First-principles data

Task: estimate the HSEsol result for tetragonal LiMg2AlSe4 [I-4, #82].
Answer: calculated minimum direct band gap 3.62 eV, density 3.42 g cm⁻³ and energy relative to the most stable decomposition products 23 meV atom⁻¹

Task: estimate the DFT-HSE06 result for hexagonal Rb2Pt [P6_3/mmc, #194].
Answer: calculated minimum direct band gap 2.34 eV

Task: estimate the r2SCAN+U result for cubic Ar2SrMoF6 [Fm-3m, #225].
Answer: calculated minimum direct band gap 1.98 eV

Q: What does DFT-HSE06 give for CoMnSe2 [I-42d]?
A: The calculated minimum direct band gap is 2.67 eV.

Task: estimate the r2SCAN0 result for CsMgAlF6 [Imma].
Answer: calculated minimum direct band gap 10.96 eV, density 3.97 g cm⁻³ and energy relative to the most stable decomposition products -44 meV atom⁻¹

Task: estimate the DFT-r2SCAN result for Cs2TlSrBr5 [I4/mcm].
Answer: calculated minimum direct band gap 3.67 eV

Q: What does DFT-HSE06 give for orthorhombic Sr2H3(NH2) [Imm2, #44]?
A: The calculated minimum direct band gap is 4.37 eV.

Task: estimate the r2SCAN+rVV10 result for tetragonal BeNiS2 [P4_2/mmc, #131].
Answer: calculated minimum direct band gap 0.82 eV

Q: What does DFT-HSE06 give for hexagonal AgNbS2 [P6_3/mmc, #194]?
A: The calculated minimum direct band gap is 0.97 eV.

Q: What does DFT-HSE06 give for LuIrF6 [R-3]?
A: The calculated minimum direct band gap is 4.68 eV.

Q: What does DFT-HSE06 give for tetragonal Rb4Fe3Cl12 [I4/mmm, #139]?
A: The calculated minimum direct band gap is 1.96 eV and the density is 2.99 g cm⁻³.

Q: What does DFT-HSE06 give for trigonal ScZr2ICl6 [P312, #149]?
A: The calculated minimum direct band gap is 0.37 eV.

Task: estimate the DFT-HSE06 result for orthorhombic NaTlS2 [Pna2_1, #33].
Answer: calculated minimum direct band gap 2.07 eV

Task: estimate the r2SCAN0 result for cubic CsRb2LuCl6 [Fm-3m, #225].
Answer: calculated minimum direct band gap 6.87 eV and density 2.95 g cm⁻³

Task: estimate the DFT-HSE06 result for K2SnTe5 [I4/mcm].
Answer: calculated minimum direct band gap 1.14 eV

Q: What does DFT-r2SCAN give for cubic RbKTc2Cl6 [Fm-3m, #225]?
A: The calculated minimum direct band gap is 1.78 eV.

Q: What does DFT-HSE06 give for monoclinic ordered YBr0.5Cl2.5 [P2_1/m, #11]?
A: The calculated minimum direct band gap is 4.88 eV.

Task: estimate the DFT-HSE06 result for tetragonal Rb2NaLiTe2 [P-4m2, #115].
Answer: calculated minimum direct band gap 3.03 eV

Task: estimate the HSEsol result for tetragonal AgAlSnSe4 [I-4, #82].
Answer: calculated minimum direct band gap 2.07 eV, density 5.12 g cm⁻³ and energy relative to the most stable decomposition products 7 meV atom⁻¹

Q: What does DFT-HSE06 give for tetragonal barium triselenide [P-42_1m, #113]?
A: The calculated minimum direct band gap is 1.99 eV.
Experiment gives BaSe3 (P-421m) a smallest direct gap of 1.7 eV (powder, optical absorption edge).

Task: estimate the DFT-HSE06 result for LiSr4B3N6 [Im-3m].
Answer: calculated minimum direct band gap 4.16 eV

Q: What does DFT-HSE06 give for orthorhombic CaLuO2(NO2) [Cmm2, #35]?
A: The calculated minimum direct band gap is 3.43 eV, the density is 4.81 g cm⁻³ and the energy relative to the most stable decomposition products is 133 meV atom⁻¹.

Q: What does DFT-HSE06 give for trigonal Na3InBr6 [P-31c, #163]?
A: The calculated minimum direct band gap is 4.12 eV.

Q: What does DFT-PBE give for monoclinic BaB2O2F4 [C2, #5]?
A: The calculated minimum direct band gap is 5.68 eV.